DFT results

formula; symmetry; system; theory; remark; result; experiment
α-SnS; -; -; HSEsol; -; calculated energy gap 1.4 eV; band gap 1.09 eV (Pnma)
NiCdO₂; #166; +2.4% (0001) biaxial strain, out-of-plane dimension fixed; PBE; -; "mean nearest-neighbour distance 2.235 Å; minimum first-shell coordination distance d_min of Ni 2.181 Å; maximum distance from Ni to its first-shell neighbors 2.181 Å"; -
L12 Zn₃Nb; -; -; LDA; -; "mean density of states in a window of roughly ±0.2 eV centred on EF 0.341 states/eV per atom; Fermi velocity averaged over the Fermi surface 5.544 10⁵ m/s"; -
Pb₅CdO₆; -; two-dimensional structure, at the lattice parameters of CdSn₅O₆; PBEsol; -; "mean nearest-neighbour distance 2.225 Å; thickness t measured between outermost atomic centres 2.596 Å; Pb-site bond length averaged over the 4 nearest neighbours 2.294 Å"; -
LaMnCrIr2As12; P-1; -; SevenNet-0 (machine-learned potential); -; "Voigt–Reuss–Hill shear modulus 33.24 GPa; Young's modulus (Voigt–Reuss–Hill average) 91.10 GPa"; -
Mo₂Ta; #69; -; r²SCAN; -; "mean density of states in a window of roughly ±0.2 eV centred on EF 0.505 states/eV per atom; Fermi velocity averaged over the Fermi surface 7.541 10⁵ m/s"; -
CdNi3O4; P1; -; PBE+U; -; highest spin moment of any atom 1.760 μB; -
Hf₃Se₂S₄; #2; -; HSE06@PBE; -; calculated energy gap 1.7 eV; -
GaIn₃Te₂Se₂; #5; -; HSE06; -; calculated direct gap Eg,dir 0.721 eV; -
HfZr2TiN4; Pmm2; +2% biaxial strain in the (001) plane; PBEsol; -; "mean density of states in a window of roughly ±0.2 eV centred on EF 0.306 states/eV per atom; elastic strain energy 15.37 meV atom⁻¹; direction-averaged in-plane stress σip (positive for tension) 10.83 GPa"; -
Ga₃BSb₄; #160; -; LDA; -; "D_calc 5.829 g/cm³; mean nearest-neighbour distance 2.483 Å; cell parameter a 4.133 Å; c lattice constant 40.84 Å; B-site bond length averaged over the 4 nearest neighbours 2.424 Å"; -
MnSrSbF; #129; +1.5% (001) biaxial strain; PBE; -; calculated direct gap Eg,dir 0.902 eV; -
MoSiC2; P3m1; -; PBEsol; -; ΔHf 0.3 eV per atom; -
NbTaY₂O₈; #5; uniaxial strain ∥ [001]: +1.5%, transverse dimensions constant; MACE-MPA-0 (machine-learned potential); without LO-TO splitting; highest phonon wavenumber at q = 0 (without LO–TO splitting) 768 1/cm; -
PdSrO₂; #123; at the lattice parameters of BaPdO₂; MACE-MPA-0 (machine-learned potential); -; "Voigt–Reuss–Hill shear modulus 25.92 GPa; Young's modulus (Voigt–Reuss–Hill average) 67.14 GPa; C11 144.5 GPa; C12 84.82 GPa; C13 -2.03 GPa; C33 89.79 GPa"; -
CuRuCoNi; F-43m; -; LDA (VWN); -; "mean density of states in a window of roughly ±0.2 eV centred on EF 1.977 states/eV per atom; Fermi velocity averaged over the Fermi surface 1.207 10⁵ m/s; spin polarization around the Fermi energy -7.13 %; highest spin moment of any atom 1.663 μB"; -
Cr₂WB₃; #63; -; PBEsol; -; "mean density of states in a window of roughly ±0.4 eV centred on EF 0.644 states/eV per atom; total energy with respect to the Amm2-ordered phase -3.854 meV atom⁻¹"; -
Ag; #229; -; r²SCAN; -; atomic volume 17 Å³/atom; Ag (Fm-3m): volume 17.05 Å³/atom (293 K, diffraction)
Zn₂MgO₃; #119; -; rigid-ion Morse (force field); -; atomic volume 12 Å³/atom; -
WVS2Se2; P-6m2; +2% uniaxial strain along [1-100]; PBE+D3(BJ); -; "cell parameter a 3.262 Å; c lattice constant 12.05 Å; D_calc 6.910 g/cm³; mean nearest-neighbour distance 2.444 Å; minimum first-shell coordination distance d_min of S 2.363 Å; maximum distance from S to its first-shell neighbors 2.380 Å"; -
face-centered cubic Pd; -; -; PBEsol; -; atomic volume 15 Å³/atom; volume 14.75 Å³/atom (diffraction)
hexagonal graphite (C); -; +0.5% (0001) biaxial strain; r2SCAN+rVV10; -; atomic volume 9 Å³/atom; unstrained C (P63/mmc): volume 8.82 Å³/atom (diffraction)
MoS₂; -; two-dimensional structure, uniaxial strain of +1% parallel to the shortest primitive vector; GFN1-xTB (tight binding); -; "elastic strain energy 0.748 meV atom⁻¹; in-plane uniaxial stress (+ tensile, − compressive) 0.761 N/m"; -
Ge₄S₂SeTe; #6; -; rev-vdW-DF2; -; calculated direct gap Eg,dir 0.730 eV; -
Ge₄SSeTe₂; #6; +1.12% [100]/[010] shear strain; PBE; doubtful: the gap is so narrow that the bands may be inverted; reciprocal of the direction-averaged inverse hole effective mass 0.194 mₑ; -
AlGa₃N₄; #215; +1.6% (001) biaxial strain; PET-MAD-S 1.6+D3(BJ) (machine-learned potential); -; atomic volume 11 Å³/atom; -
Al₆NbTa₂; #21; -; MACE-MPA-0 (machine-learned potential); -; ΔHf -0.2 eV per atom; -
AlAg₂Li; #123; +1.5% (001) biaxial strain; r²SCAN; without LO-TO splitting; highest phonon wavenumber at q = 0 (without LO–TO splitting) 361 1/cm; -
CuNa₃I₄; #215; -; MACE-MPA-0 (machine-learned potential); without LO-TO splitting; highest phonon wavenumber at q = 0 (without LO–TO splitting) 144 1/cm; -
Fe₁₇Sc₂C₃; #166; +2.4% [0001] uniaxial strain; PBEsol; -; atomic volume 11 Å³/atom; -
TiSn3S8; P-3m1; on the lattice of TiSn3Se8; LDA; -; calculated energy gap 0.3 eV; -
Ti₂CaSrO₆; #38; -; MACE-MPA-0 (machine-learned potential); -; ΔHf -3.3 eV per atom; -